tricobalt nitride (P6_322) was studied in GGA-PBEsol, where its magnetization M equals 0.63 μ_B/atom.
BaEu4Li (P4/mmm) was studied in GGA-PBEsol, where its magnetization M equals 5.12 μ_B/atom.
BaCoNiAs2 (I-4m2) was studied in r²SCAN, where its magnetization M equals 0.36 μ_B/atom.
Within r²SCAN, Fe6PbSi (P4/mmm) (remark: doubtful: it relaxed to a cell whose proportions differ from the given one's by over 8%) is found to have a magnetization M of 1.95 μ_B/atom.
SrMnCoAs2 (F222) was studied in GGA-PBEsol, where its magnetization M equals 0.00 μ_B/atom.
As measured, unstrained HfCo2Ga (Fm-3m) has a saturation moment per atom of 0.135 μB (at 4.2 or 5 K). Within r²SCAN, full-Heusler HfCo2Ga (-3% uniaxial strain parallel to [111]) is found to have a magnetization M of 0.26 μ_B/atom.
NaMoCl6 (R-3) (uniaxially strained by +3% along [0001], zero transverse strain) was studied in GGA-PBEsol, where its magnetization M equals 0.12 μ_B/atom.
MgCrF6 (R-3) was studied in GGA-PBEsol, where its magnetization M equals 0.25 μ_B/atom.
PdNi2AgCu2 (Cmmm) was studied in HSE06, where its magnetization M equals 0.32 μ_B/atom.
CaPdCoP2 (F222) was studied in r²SCAN, where its magnetization M equals 0.33 μ_B/atom.
Within GGA-PBEsol, MnPt3Ga2 (P-3m1) (remark: not the ground state) is found to have a magnetization M of 0.64 μ_B/atom.
CrMn2Ni (Fm-3m) (+1.2% equibiaxial strain in (001)) was studied in PBEsol+SOC (remark: doubtful), where its magnetization M equals 1.03 μ_B/atom.
manganese hexafluorozirconate (R-3) was studied in TASK, where its magnetization M equals 0.63 μ_B/atom.
Within HSE06, TaVPt6 (Cmmm) is found to have a magnetization M of 0.20 μ_B/atom.
GeCu2O4 (Fddd) (+1% equibiaxial strain in (110)) was studied in GGA-PBEsol (remark: doubtful: it relaxed to a cell whose proportions differ from the given one's by over 8%), where its magnetization M equals 0.00 μ_B/atom.
Co3Al (Fm-3m) was studied in GGA-PBEsol, where its magnetization M equals 0.99 μ_B/atom.
Within rVV10, NiAlF6 (C2/m) (fixed PtAlF6 cell) is found to have a magnetization M of 0.12 μ_B/atom.
Within r2SCAN+rVV10+SOC, VWSe2Te2 (P3m1) is found to have a magnetization M of 0.17 μ_B/atom.
Within HSEsol, CaMn2P2 (P-3m1) (remark: doubtful: it relaxed to a cell whose proportions differ from the given one's by over 8%) is found to have a magnetization M of 2.00 μ_B/atom.
Rb4RuO4 (C2/m) (sheared by +2.25% between the [100] and [010] axes) was studied in GGA-PBEsol, where its magnetization M equals 0.22 μ_B/atom.
Pt5Ni (P4/mmm) was studied in HSE06 (remark: doubtful), where its magnetization M equals 0.55 μ_B/atom.
Nb5Fe (P4/mmm) (under biaxial strain of +1.6% in the (001) plane, other dimensions fixed) was studied in r²SCAN, where its magnetization M equals 0.11 μ_B/atom.
Within PBEsol+SOC, TbFe2B2 (I4/mmm) is found to have a magnetization M of 1.39 μ_B/atom.
FeCo4Pd (P3m1) (fixed FeCo4Ni cell) was studied in HSE06, where its magnetization M equals 1.87 μ_B/atom.
Ba2V2Se2OF2 (I4/mmm) was studied in GGA-PBEsol (remark: not the ground state; doubtful: it relaxed to a cell whose proportions differ from the given one's by over 8%), where its magnetization M equals 0.26 μ_B/atom.
Experiment gives Cu2MnSnS4 (I-42m) a saturation moment per atom of 0.5875 μB (in a saturating field, 1.4 K, vibrating-sample magnetometry). Within PBEsol+SOC, Cu2MnSnS4 (I-4) (remark: not the ground state) is found to have a magnetization M of 0.62 μ_B/atom.
vanadium monoselenide (P6_3/mmc) (-0.8% equibiaxial strain in (0001)) was studied in GGA-PBEsol (remark: not the ground state), where its magnetization M equals 0.99 μ_B/atom.
Within HSE06, CoPt2Ni (P2/m) (+1.2% equibiaxial strain in (001)) is found to have a magnetization M of 0.88 μ_B/atom.
As measured, unstrained Co0.25Pt0.75 (Pm-3m) has a saturation moment per atom of 0.61 μB. Within PBEsol+SOC, CoPt3 (C2/m) (+3.6% biaxial strain in the (001) plane) is found to have a magnetization M of 0.70 μ_B/atom.
In the lab, unstrained Co2B (Al2Cu type, I4/mcm) shows a saturation moment per atom of 0.507 μB (bulk magnetic measurements). Within HSE06, dicobalt boride (I4/mcm) (under biaxial strain of +1.6% in the (001) plane, other dimensions fixed) is found to have a magnetization M of 1.02 μ_B/atom.
MgLa2FeO6 (R-3) was studied in r²SCAN, where its magnetization M equals 0.40 μ_B/atom.
Within HSE06, MoRuIrO6 (P3m1) (+0.5% equibiaxial strain in (0001)) is found to have a magnetization M of 0.21 μ_B/atom.